Within PBE+U, YAgCr2O6 in Pmn21 is found to have an atomic volume of 11 A^3/atom. Ba2TiSnO6 in Pmm2 (-0.5% biaxial strain in the (010) plane) was studied in DFT (PBE), where its atomic volume equals 14 A^3/atom. defect chalcopyrite ZnGa2S4 in I-4 was studied in PBE+D4, where its atomic volume equals 20 A^3/atom. PbTiBr6 in P312 was studied in SevenNet-l3i5+D3(BJ) (machine-learned potential), where its atomic volume equals 33 A^3/atom. Within PET-MAD-S 1.6 (machine-learned potential), Ti4ZnGeC2 in P-6m2 ((10-10) in-plane biaxial strain of -1%) is found to have an atomic volume of 13 A^3/atom. In the lab, Si (Ia-3) shows a volume of 18.26 Å³/atom (diffraction). BC8 silicon was studied in PET-OMat-S (machine-learned potential), where its atomic volume equals 18 A^3/atom. Measurements on FeRh (Pm-3m) find a volume of 13.41 Å³/atom (diffraction). Within DFT (PBEsol), B2 iron rhodium in Pm-3m is found to have an atomic volume of 13 A^3/atom. GaAl5N6 in P31m ((11-20) in-plane biaxial strain of +1%) was studied in SevenNet-l3i5 (machine-learned potential), where its atomic volume equals 11 A^3/atom. Within GFN1-xTB (tight binding), SiGe7 in P-43m is found to have an atomic volume of 24 A^3/atom. AlGa3N4 in Pmm2 was studied in PBE+D3(BJ), where its atomic volume equals 13 A^3/atom. Nb3MoSe8 in Pmm2 was studied in rev-vdW-DF2, where its atomic volume equals 22 A^3/atom. Experimentally, unstrained Sb2SeTe2 (R-3m) has a volume of 30.32 Å³/atom (302 K, diffraction). tetradymite-type Sb2SeTe2 in R-3m ([11-20] axis strained uniaxially by +1.5%) was studied in SevenNet-0+D3(BJ) (machine-learned potential), where its atomic volume equals 30 A^3/atom. NaCuBr2 in P4/mmm was studied in WC, where its atomic volume equals 21 A^3/atom. BaCd2Sb2 in P-3m1 was studied in PET-OMAD-S (machine-learned potential), where its atomic volume equals 31 A^3/atom. Within DFT (PBEsol), CdMg3Sn2O8 in Imm2 is found to have an atomic volume of 12 A^3/atom. Ge2Ga2Te5 in P-3m1 (-1.5% biaxial strain in the (0001) plane) was studied in rev-vdW-DF2, where its atomic volume equals 27 A^3/atom.